Simulation summary

Task: estimate the DFT-PBEsol result for NiCuIn3 (P3m1).
Answer: lattice constant a 4.437 Å, c-axis length 5.270 Å, density 8.626 g/cc, avg. NN distance r_NN 2.624 Å, minimum first-shell coordination distance d_min of Cu 2.627 Å and maximum distance from Cu to its first-shell neighbors 2.956 Å

In the lab, MgAgVO4 (Pnma) shows a = 9.429, b = 6.747, c = 5.336 Å (single crystal, single-crystal X-ray diffraction, on the paper's own axes).
Q: What does PBE+U give for MgAgVO4 (Pnma)?
A: The lattice constant a is 9.583 Å, the unit cell dimension b is 6.773 Å and the c-axis length is 5.379 Å.

Q: What does DFT-PBE give for LaLuO2S (P3m1) (-1.5% biaxial strain in the (0001) plane)?
A: The lattice constant a is 3.905 Å, the density is 5.782 g/cc, the avg. NN distance r_NN is 2.231 Å, the maximum distance from O to its first-shell neighbors is 2.335 Å and the strain perpendicular to the (0001) plane is 1.999 %.

Q: What does PBE+D3(BJ) give for ZrSnS3Se (P3m1)?
A: The lattice constant a is 3.679 Å, the c-axis length is 11.63 Å, the density is 4.689 g/cc, the avg. NN distance r_NN is 2.591 Å, the minimum first-shell coordination distance d_min of S is 2.550 Å and the maximum distance from S to its first-shell neighbors is 2.586 Å.

Task: estimate the DFT-PBE result for BaSnO2S (P4/mmm).
Answer: lattice constant a 4.276 Å, c-axis length 5.056 Å, density 5.750 g/cc and avg. NN distance r_NN 2.393 Å

Task: estimate the DFT-r2SCAN result for In3Al2As5 (R3m).
Answer: lattice constant a 4.194 Å, c-axis length 51.52 Å, density 4.906 g/cc, avg. NN distance r_NN 2.538 Å, minimum first-shell coordination distance d_min of As 2.447 Å and maximum distance from As to its first-shell neighbors 2.650 Å

Q: What does PBE+U give for HgCoMn4O8 (F-43m)?
A: The lattice constant a is 8.771 Å.

Task: estimate the DFT-PBE result for MnRuPt3Ni3 (P4mm) (+1% biaxial strain in the (001) plane).
Answer: lattice constant a 3.874 Å, c-axis length 7.257 Å, density 13.98 g/cc, avg. NN distance r_NN 2.589 Å, minimum first-shell coordination distance d_min of Ru 2.592 Å and maximum distance from Ru to its first-shell neighbors 2.806 Å

Task: estimate the DFT-PBE result for SrY2Si2 (P4mm) (-2% uniaxial strain along [001]).
Answer: lattice constant a 5.218 Å, c-axis length 6.717 Å, density 2.921 g/cc, avg. NN distance r_NN 2.858 Å, minimum first-shell coordination distance d_min of Si 2.769 Å and maximum distance from Si to its first-shell neighbors 3.012 Å

Q: What does DFT-r2SCAN give for ordered InP0.5As0.25Sb0.25 (Pm) (+0.75% uniaxial strain along [001])?
A: The lattice constant a is 7.502 Å, the unit cell dimension b is 4.312 Å, the c-axis length is 7.569 Å, the density is 5.173 g/cc, the avg. NN distance r_NN is 2.609 Å and the minimum first-shell coordination distance d_min of As is 2.617 Å.

Q: What does DFT-PBE give for ordered Mg0.5Zn0.5O (R-3m) (-0.75% biaxial strain in the (0001) plane)?
A: The lattice constant a is 3.019 Å, the c-axis length is 14.88 Å, the density is 5.162 g/cc, the avg. NN distance r_NN is 2.127 Å, the minimum first-shell coordination distance d_min of Mg is 2.115 Å and the maximum distance from Mg to its first-shell neighbors is 2.115 Å.

Task: estimate the DFT-PBEsol result for Pb3C2Ge (P3m1) (at 1 GPa).
Answer: lattice constant a 3.673 Å, c-axis length 22.11 Å, density 9.233 g/cc, avg. NN distance r_NN 2.417 Å, minimum first-shell coordination distance d_min of Pb 2.260 Å and maximum distance from Pb to its first-shell neighbors 3.064 Å

Measurements on unstrained ZnS (16-layer polytype, P63mc) find a = 3.82, c = 50.08 Å (diffraction). Measurements on unstrained ZnS (phase not stated) find a density of 4.11 g/cm³.
Task: estimate the DFT-PBEsol result for ZnS (P63mc) (-2% biaxial strain in the (0001) plane).
Answer: lattice constant a 3.713 Å, c-axis length 50.18 Å, density 4.321 g/cc, avg. NN distance r_NN 2.297 Å, minimum first-shell coordination distance d_min of S 2.297 Å and maximum distance from S to its first-shell neighbors 2.315 Å

Task: estimate the DFT-PBEsol result for Nb2VN3 (P-3m1) (at 1.5 GPa).
Answer: lattice constant a 3.021 Å, c-axis length 7.431 Å, density 7.881 g/cc, avg. NN distance r_NN 2.123 Å, minimum first-shell coordination distance d_min of V 2.071 Å and maximum distance from V to its first-shell neighbors 2.071 Å

Q: What does DFT-PBEsol give for TaNbVN3 (P3m1) (at 8 GPa)?
A: The lattice constant a is 2.879 Å, the c-axis length is 16.02 Å, the density is 10.59 g/cc, the avg. NN distance r_NN is 2.123 Å, the minimum first-shell coordination distance d_min of N is 2.067 Å and the maximum distance from N to its first-shell neighbors is 2.173 Å.

Experimentally, Mo (Im-3m) has a = 3.146 Å (powder, 309 K, X-ray diffraction) and a density of 10.22 g/cm³ (bcc, 293 K).
Task: estimate the DFT-PBEsol result for body-centered cubic Mo.
Answer: lattice constant a 3.131 Å, density 10.38 g/cc and avg. NN distance r_NN 2.711 Å